Simulation summary

- InAl<sub>2</sub>S<sub>3</sub> (space group C2/m, monoclinic): r2SCAN+D3(BJ) V/N 24 Å³ per atom
- LiNbO3-type ZnGeO<sub>3</sub>: GGA-PBEsol minimum optical phonon frequency ω<sub>min</sub> at the Γ point (imaginary modes negative) 123.1 cm⁻¹, Tr(κ<sub>L</sub>)/3 at room temperature 9.725 W/m-K, κ<sub>ph</sub>(300 K) perpendicular to the c axis 9.584 W/m-K, κ<sub>L</sub> along the c axis at room temperature 10.01 W/m-K, average lattice thermal conductivity of the isotopically pure crystal at room temperature 9.905 W/m-K
- HfSnSe3S (space group Cm): HSE06+D3(BJ) computed band gap 1.2 eV
- Sn<sub>2</sub>Ge<sub>7</sub>Si<sub>3</sub> (space group P3m1, trigonal): GGA-PBEsol (remark: doubtful: differences from other cells or methods may come from unequal k-meshes, smearings or other settings) minimum optical phonon frequency ω<sub>min</sub> at the Γ point (imaginary modes negative) 35.70 cm⁻¹
- Cu<sub>2</sub>MnSbS<sub>4</sub> (space group I-42m, tetragonal): GGA-PBEsol elastic modulus C<sub>13</sub> 62.15 GPa, elastic modulus C<sub>33</sub> 84.49 GPa, elastic modulus C<sub>44</sub> 8.34 GPa, highest spin magnetic moment among all atomic sites 3.566 μB, ν<sub>VRH</sub> 0.452, longitudinal wave velocity of the polycrystalline aggregate 4.272 km/s
- PbZn3SSe3 (space group Cm): GLLB-SC computed smallest valence-to-conduction band gap at the same k-point 2.403 eV
- Be<sub>2</sub>CdZn<sub>2</sub>Te<sub>5</sub> (space group R3m, rhombohedral): SevenNet-l3i5 (machine-learned potential) formation energy -0.4 eV atom⁻¹
- Ag2ZnSiO4 (space group I-42m): SevenNet-0 (machine-learned potential) minimum optical phonon frequency ω<sub>min</sub> at the Γ point (imaginary modes negative) 40.35 cm⁻¹
- TiCu<sub>3</sub> (space group Pmmn, orthorhombic), -1% uniaxial strain parallel to [010]: GGA-PBEsol (remark: without LO-TO splitting) top zone-centre optical mode 279 cm⁻¹
- Ba<sub>2</sub>Ca<sub>2</sub>SiGeSe<sub>8</sub> (space group Pm, monoclinic): GGA-PBEsol computed band gap 1.5 eV
- Fr2RhF5 (space group P4/mmm), -3% biaxial strain in the (001) plane, other dimensions held: r2SCAN+D3(BJ) net magnetic moment μ 0.0 μB per atom
- Sr<sub>2</sub>Fe<sub>2</sub>OS<sub>2</sub>H<sub>2</sub> (space group I4/mmm, tetragonal), constrained to the Sr<sub>2</sub>Fe<sub>2</sub>OS<sub>2</sub>F<sub>2</sub> lattice: HSE06 hybrid DFT net magnetic moment μ 0.9 μB per atom
- MgYCu<sub>2</sub> (space group Fm-3m, cubic): HISS elastic modulus C<sub>44</sub> 11.52 GPa, ν<sub>VRH</sub> 0.399, longitudinal wave velocity of the polycrystalline aggregate 4.048 km/s, shear sound speed (polycrystalline) 1.660 km/s, Debye temperature derived from elastic moduli 210.7 K
- YHfRuAg (space group P4mm, tetragonal): r2SCAN meta-GGA in-plane ρ<sub>0</sub> × λ (⊥ c) 12.26 10⁻¹⁶ Ω m², ρλ along the c-axis 12.75 10⁻¹⁶ Ω m²
- CaZrN2 (space group R-3m), at 1.5 GPa: r2SCAN meta-GGA lattice parameter a 3.305 Å, length of lattice vector c 16.77 Å, volumetric mass density 5.003 g/cm^3, avg. NN distance r<sub>NN</sub> 2.313 Å, minimum first-shell distance around Ca 2.486 Å, largest Ca–ligand distance in the first coordination shell 2.486 Å
- ZnCdSSe (space group Cm, monoclinic), -0.5% equibiaxial strain in (001): HSE06 hybrid DFT computed smallest valence-to-conduction band gap at the same k-point 2.139 eV [experiment: Cd0.5Zn0.5S0.5Se0.5 (wurtzite, P63mc): band gap = 2.45 eV (film, 300 K, optical transmission)]
- HgAl<sub>4</sub>As<sub>4</sub>Se (space group R3m, rhombohedral): evGW0@r2SCAN computed smallest valence-to-conduction band gap at the same k-point 2.080 eV
- LiSrZnF<sub>6</sub> (space group P312, trigonal), +0.75% equibiaxial strain in (0001): GGA-PBEsol V/N 13 Å³ per atom
- CaMg<sub>3</sub>Se<sub>4</sub> (space group Cm, monoclinic), -3.6% uniaxial strain parallel to [010]: vdW-DF3-opt1 V/N 28 Å³ per atom
- RbRhS<sub>2</sub> (space group R-3m, rhombohedral): SevenNet-0 (machine-learned potential) formation energy -0.7 eV atom⁻¹
- TiTe<sub>3</sub> (space group P2<sub>1</sub>/m, monoclinic): vdW-DF3-opt2 DOS within ~0.4 eV of E<sub>F</sub> 0.396 states/eV per atom
- LaZrNi2 (space group Amm2): GGA-PBEsol ν<sub>VRH</sub> 0.359, longitudinal wave velocity of the polycrystalline aggregate 3.963 km/s, shear sound speed (polycrystalline) 1.859 km/s, Debye temperature derived from elastic moduli 234.9 K
- H<sub>3</sub>OCl (space group R3m, rhombohedral): r2SCAN+D3(BJ) (remark: without LO-TO splitting) top zone-centre optical mode 2972 cm⁻¹
- Ga<sub>2</sub>Se<sub>5</sub> (space group I4/m, tetragonal): HLE17 harmonic mean of the directional hole effective masses 0.876 m_0
- GaBrI2 (space group C2/m): DFT-LDA formation energy -0.9 eV atom⁻¹
- HfNbV<sub>2</sub>N<sub>4</sub> (space group P3m1, trigonal): r2SCAN+rVV10 V/N 10 Å³ per atom
- Zr<sub>3</sub>Pt<sub>2</sub>PdZn<sub>3</sub> (space group P-62m, hexagonal): GGA-PBEsol (remark: without LO-TO splitting) top zone-centre optical mode 211 cm⁻¹
- PbB2SnO6 (space group R-3): DD-r2SCANH computed smallest valence-to-conduction band gap at the same k-point 6.856 eV
- ZrW<sub>2</sub>Mo<sub>2</sub>C<sub>5</sub> (space group P3m1, trigonal), constrained to the TaW<sub>2</sub>Mo<sub>2</sub>C<sub>5</sub> lattice: HISS computed band gap 0.0 eV
- SrMgNBr (space group R-3m, rhombohedral): GGA-PBEsol V/N 19 Å³ per atom
- Nb<sub>2</sub>Ru<sub>3</sub>In (space group P4/mmm, tetragonal): HSE06 hybrid DFT formation energy -0.4 eV atom⁻¹
- InAl2P3 (space group P3m1): GGA-PBEsol computed smallest valence-to-conduction band gap at the same k-point 1.845 eV